DFT results

With PBEsol, we obtain for a neutral V_N center in trigonal Li2MnN2 (space group No. 164) (45 atoms per supercell) a net spin moment of the cell of 26 μB and a largest spin moment on one atom of 2.454 μB. Calculations on a (11-20)-oriented rhombohedral Ge2SiC surface (space group No. 160) (3.5 Å thick) with PBE+D3(BJ) (remark: doubtful: it includes the strain energy of another functional's geometry) yield a surface energy of 0.9 J/m2. Calculations on the (111) surface of bcc Fe (space group Im-3m) (9.0 Å film) with PBE yield a work function of 3.9 eV. In experiments on the (111) surface of Fe (Im-3m), the work function is 4.81 eV ((111) face). Calculations on a Bi_Se center (site 1 of 2) in hexagonal NbSeTe (space group No. 187) (sublattice concentration 1/12) with PBE (remark: doubtful: the average over energy may be far from the value at the Fermi level itself, and can even change the other way) yield a density of states within about 0.4 eV of the Fermi level of 0.808 states/eV per atom. With rVV10, we obtain for a 2D slab of monoclinic ordered Sn0.5Ge0.5S0.5Se0.5 (space group No. 6) (2 layers thick) (remark: doubtful) a mean electron effective mass of 0.52 m_e. Calculations on Cu substituting for Ge (site 4 of 4) in Ge2STe (space group Cm) (1 in 16) with PBE (remark: doubtful: it includes the strain energy of another functional's geometry) yield a substitution energy of 0.6 eV. Calculations on CoCu (space group P-6m2) with PBEsol yield a net magnetic moment of 0.8 μB/atom. Calculations on a 2D slab of GaS with SCAN yield an ionization energy of 6.5 eV.